Computed values

Q: What does r²SCAN+rVV10 give for La8As5P [I-4] (remark: metallic, and in good metals electrons carry most of the heat)?
A: The K/μ is 1.99, the speed of longitudinal sound waves is 4.18 km s⁻¹, the speed of sound (transverse waves) is 2.29 km s⁻¹, the mean sound speed is 2.56 km s⁻¹, the Debye temperature TD is 253 K and the amorphous limit of the lattice thermal conductivity is 0.54 W/m·K.

Task: estimate the r²SCAN+rVV10 result for Fr2SnAt2Cl2 [I4/mmm].
Answer: EFG Vzz (Fr) 3.34 ×10²¹ V/m², (Vxx − Vyy)/Vzz at the Fr site 0.00, EFG Vzz (Sn) -10.5 ×10²¹ V/m², (Vxx − Vyy)/Vzz at the Sn site 0.00, EFG Vzz (At) 46.1 ×10²¹ V/m² and (Vxx − Vyy)/Vzz at the At site 0.00

Task: estimate the r²SCAN+U result for K5FeO4 [Pbca].
Answer: mean atomic volume 19.1 Å³/atom

Task: estimate the r²SCAN result for ScNiRhPt [Pmmm].
Answer: Sc atomic magnetic moment μ(Sc) -0.07 Bohr magnetons, Ni atomic magnetic moment μ(Ni) 0.77 Bohr magnetons, Rh atomic magnetic moment μ(Rh) 0.34 Bohr magnetons and Pt atomic magnetic moment μ(Pt) 0.15 Bohr magnetons

Q: What does r²SCAN+rVV10 give for RbNaTl2I4 [P2/m]?
A: The mean atomic volume is 41.7 Å³/atom.

Q: What does r²SCAN+rVV10 give for RbTmS2 [R-3m]?
A: The mean atomic volume is 26.0 Å³/atom.
In experiments on it, the volume is 26.64 Å³/atom (293 K, diffraction).

Q: What does r²SCAN+rVV10 shifted to the HSE06 gap give for (XeF2)(N2O4) [P-1]?
A: The principal index of refraction at λ = 589 nm with vibration direction 16° from c is 1.65, the index of refraction at 589 nm along a principal axis tilted 20° from b is 1.79 and the refractive index at 589 nm in a direction 16° from the a axis is 1.90.

Q: What does r²SCAN+rVV10 shifted to the HSE06 gap give for Rb3CeHo2S6 [C2/m]?
A: The refractive index n for 589 nm light polarised normal to (001) is 1.99, the real part of the refractive index for E ∥ b at 589 nm is 2.08 and the RI at 589 nm (along a) is 2.08.

Q: What does HSE give for BaSn2O3 [Cmcm]?
A: The computed VBM–CBM gap is 1.34 eV.

Q: What does r²SCAN give for ScAu3Al7 [R-3c]?
A: The R(450 nm) is 58 %, the R(550 nm) is 56 %, the R(633 nm) is 56 % and the R(650 nm) is 57 %.

Q: What does r²SCAN+rVV10 give for α-P4S5?
A: The mean atomic volume is 23.8 Å³/atom.
As measured, P4S5 (P21/m) has a volume of 23.20 Å³/atom (diffraction).

Q: What does r²SCAN give for ThCF [C2/m]?
A: The G is 55.2 GPa, the Young modulus is 143 GPa, the ν is 0.29, the mass density is 9.30 g/cm^3, the modulus of hydrostatic compression is 110 GPa and the A^U is 0.34.

Task: estimate the r²SCAN+rVV10 shifted to the HSE06 gap result for Rb2CdP2S6 [P21/c].
Answer: 589 nm index of refraction with vibration direction nearly normal to (001) 2.11, real part of the refractive index for E ∥ b at 589 nm 2.18 and refractive index at 589 nm in a direction 10° from the a axis 2.29

Q: What does r²SCAN+rVV10 give for Cs2ThSe3 [C2/m]?
A: The nearest-neighbour bond length d(Th–Se) is 2.94 Å and the nearest-neighbour bond length d(Cs–Se) is 3.40 Å.

Task: estimate the r²SCAN result for Ni3VTe2Se2 [Cmm2].
Answer: mean atomic volume 21.6 Å³/atom

Q: What does r²SCAN give for MgAg6In5 [C2/m]?
A: The average Bader volume per Mg atom is 6.7 Å^3, the average Bader volume per Ag atom is 21.2 Å^3 and the average Bader volume per In atom is 21.7 Å^3.

Q: What does r²SCAN give for K2ThO3 [C2/m]?
A: The EFG Vzz (Th) is 26.7 ×10²¹ V/m², the (Vxx − Vyy)/Vzz at the Th site is 0.10, the magnitude of the Th quadrupole coupling constant is 2007 MHz and the maximum thorium nuclear quadrupole resonance (NQR) frequency is 601 MHz.

Task: estimate the r²SCAN result for Np [Pnma].
Answer: resistivity × MFP, worst axis 14.7 ×10⁻¹⁶ Ω m²

Q: What does r²SCAN give for BaLaPd2As2 [P-3m1]?
A: The elastic tensor component C11 is 147 GPa, the elastic tensor component C12 is 81.9 GPa, the elastic tensor component C13 is 39.5 GPa, the elastic tensor component C33 is 114 GPa, the elastic tensor component C44 is 30.5 GPa and the elastic tensor component C14 is -0.4 GPa.

Q: What does r²SCAN give for Sc2MnRh5B2 [P4/mbm]?
A: The wavelength of the dip in R(λ) is 430 nm and the reflectance at the dip is 43 %.

Task: estimate the r²SCAN result for CeOsGe3 [I4mm].
Answer: size of the spin moment per cerium atom with spin-orbit interaction included 0.89 Bohr magnetons

Task: estimate the r²SCAN shifted to the HSE06 gap result for Ba3ZrF10 [Cmcm].
Answer: direct absorption edge (α = 1 μm⁻¹) 8.38 eV, computed absorption onset energy minus bandgap 0.10 eV, direct absorption edge (α = 10 μm⁻¹) 9.52 eV, direct contribution to the absorption coefficient at 589 nm 0.00 per μm and ideal solar conversion efficiency of a 0.5 micron thick PV cell without phonon-assisted absorption 0.0 %

Task: estimate the r²SCAN result for Sc5Zn2Sb [I4/mcm].
Answer: R(450 nm) 40 %, R(550 nm) 42 %, R(633 nm) 51 % and R(650 nm) 53 %

Q: What does HSE give for CoTh6Cl15 [Im-3m]?
A: The computed Eg^dir is 1.42 eV, the bandgap calculated with spin–orbit coupling (SOC) is 1.16 eV and the computed lowest direct energy gap with spin–orbit effects is 1.16 eV.